1. Na2SnTeO6 [#148]: MACE-MPA-0 (machine-learned potential) (remark: without LO-TO splitting) highest zone-center phonon frequency 739 cm-1
2. BaCoIn3 [#221], at the lattice parameters of BaRuIn3: GGA-PBEsol density of states within about 0.2 eV of the Fermi level 0.663 states/eV per atom, largest spin moment on one atom 0.000 μB, Drude plasma energy (mean over directions) 2.093 eV, resistivity times mean free path, ρλ (mean over directions) 37.76 10⁻¹⁶ Ω m²
3. NbMo2Si6 [#21]: r²SCAN volume 13.7 Å³/atom
4. NbOClBr2 [#5], uniaxial [100] strain of -2.4%: GGA-PBEsol calculated smallest direct gap 1.930 eV
5. Sr2Se3 [#109], under 1 GPa: PET-OMat-S (machine-learned potential) (remark: without LO-TO splitting) highest zone-center phonon frequency 226 cm-1
6. Y2In2Se [#166]: GGA-PBEsol resistivity times mean free path, ρλ (along c) 30.57 10⁻¹⁶ Ω m², Poisson's ratio (Hill average) 0.275, longitudinal speed of sound in a polycrystal 4.207 km/s, transverse speed of sound in a polycrystal 2.344 km/s, elastic Debye temperature 266.6 K
7. TaIrGe [#187], at the lattice parameters of HfIrGe: HISS+SOC calculated band gap 0.00 eV; vs experimental value: unstrained TaIrGe (cubic half-Heusler (LiAlSi-type), F-43m): band gap = 1.64 eV (ceramic, 300 K, UV-vis diffuse reflectance)
8. CsVS2 [#15], at the lattice parameters of CsVSe2: vdW-DF-cx density of states within about 0.2 eV of the Fermi level 0.672 states/eV per atom, spin polarisation near the Fermi level -65.96 %, largest spin moment on one atom 0.608 μB
9. Li3BN2 [P42/mnm], at 5 GPa: GGA-PBEsol change in volume -6.182 %
10. IrCuGaAl [Cmme]: HSE12s+SOC density of states within about 0.2 eV of the Fermi level 0.063 states/eV per atom
11. L12 TiPd3 [#221], uniaxial [111] strain of +3%: MEAM (force field) (remark: without LO-TO splitting) highest zone-center phonon frequency 263 cm-1
12. CsYSe2 [R-3m]: r²SCAN mean electron effective mass 0.48 m_e